Volume: calculated and measured

MnUSe3 (Cmcm). Calculations give 23.14 Å³/atom with r²SCAN. In the lab it is 22.84 Å³/atom (diffraction).

LaRh3 (R-3m). Calculations give 18.08 Å³/atom with r²SCAN, 17.6 Å³/atom with GGA-PBEsol, 18.87 Å³/atom with RPBE, 18.41 Å³/atom with PET-OMat-S (machine-learned potential) and 18.42 Å³/atom with GGA-PBE. Measurements give 18.06 Å³/atom (diffraction).

FeHC5O4 (C2/m). Calculations give 10.11 Å³/atom with r²SCAN. Experiment gives 10.33 Å³/atom (293 K, diffraction).

NiAs (Cmc21). Calculations give 14.52 Å³/atom with GGA-PBE and 13.86 Å³/atom with GGA-PBEsol. Experiment gives 14.27 Å³/atom (diffraction).

WS8Cl6 (P-1). Calculations give 25.12 Å³/atom with r2SCAN+rVV10. Experiment gives 25.84 Å³/atom (diffraction).

AgBF4 (Pnma). Calculations give 11.76 Å³/atom with r²SCAN, 11.4 Å³/atom with r2SCAN+rVV10 and 12.01 Å³/atom with AFQMC on the volume (with the RPA's size correction and r2SCAN+rVV10's curve). In the lab it is 12.09 Å³/atom (diffraction).

Ba-122 (BaFe2As2). Calculations give 20.07 Å³/atom with SevenNet-l3i5 (machine-learned potential), 19.19 Å³/atom with r2SCAN+rVV10, 20.12 Å³/atom with CHGNet 0.3.0 (machine-learned potential), 19.48 Å³/atom with PET-MAD-S 1.6 (machine-learned potential), 19.57 Å³/atom with MACE-MPA-0 (machine-learned potential), 20.18 Å³/atom with GGA-PBE, 21.53 Å³/atom with RPBE and 18.85 Å³/atom with GGA-PBEsol. In the lab it is 20.43 Å³/atom (293 K, diffraction).

NdMoReO8 (P21/c). Calculations give 17.05 Å³/atom with r²SCAN. Measurements give 16.82 Å³/atom (diffraction).

Rb2CO3 (P21/c). Calculations give 17.98 Å³/atom with r²SCAN, 17.47 Å³/atom with LAK, 18.75 Å³/atom with PBE0, 18.94 Å³/atom with AM05, 17.98 Å³/atom with GGA-PBEsol, 19.37 Å³/atom with GGA-PBE, 17.78 Å³/atom with HSEsol and 18.74 Å³/atom with HSE. In the lab it is 17.97 Å³/atom (diffraction) and 17.98 Å³/atom (diffraction).

Ruddlesden–Popper SrTb2Fe2O7. Calculations give 12.23 Å³/atom with r2SCAN+U+rVV10 and 12.35 Å³/atom with r2SCAN+U. In the lab it is 12.42 Å³/atom (diffraction).

perovskite LaErO3. Calculations give 14.91 Å³/atom with r²SCAN, 14.87 Å³/atom with HSE and 15.19 Å³/atom with GGA-PBE. Measurements give 15.00 Å³/atom (diffraction).

blue gold (AuIn2). Calculations give 23.65 Å³/atom with PBE0, 23.78 Å³/atom with HSE, 25.83 Å³/atom with rVV10, 24.94 Å³/atom with GGA-PBE, 25.04 Å³/atom with optB88-vdW, 22.52 Å³/atom with LDA, 24.95 Å³/atom with SevenNet-0 (machine-learned potential) and 23.27 Å³/atom with GGA-PBEsol. In the lab it is 22.91 Å³/atom (diffraction).

C20H12Cl4N2O2 (P-1). Calculations give 11.36 Å³/atom with r2SCAN+rVV10. In the lab it is 12.06 Å³/atom (174 K, diffraction).

α-Cd3As2 (I41/acd). Calculations give 25.57 Å³/atom with PBE+D3, 25.25 Å³/atom with OFR2, 25.92 Å³/atom with r²SCAN, 26.08 Å³/atom with PBE0, 26.87 Å³/atom with GGA-PBE, 25.24 Å³/atom with GGA-PBEsol, 24.29 Å³/atom with LDA and 25.91 Å³/atom with optB86b-vdW. Experiment gives 25.36 Å³/atom (100 K, diffraction).

CoV2O6·2H2O (Pnma). Calculations give 11.75 Å³/atom with r2SCAN+U. In the lab it is 11.77 Å³/atom (273 K, diffraction).

rutile-type SiO2. Calculations give 7.675 Å³/atom with LDA, 7.728 Å³/atom with PET-MAD-S 1.6+D3(BJ) (machine-learned potential), 7.79 Å³/atom with r²SCAN, 7.75 Å³/atom with PBE0, 8.046 Å³/atom with GGA-PBE, 7.75 Å³/atom with HSE, 7.91 Å³/atom with SevenNet-0+D3(BJ) (machine-learned potential) and 7.62 Å³/atom with r2SCAN0. In the lab it is 7.77 Å³/atom (300 K, diffraction), 7.79 Å³/atom (diffraction) and 7.75 Å³/atom (diffraction).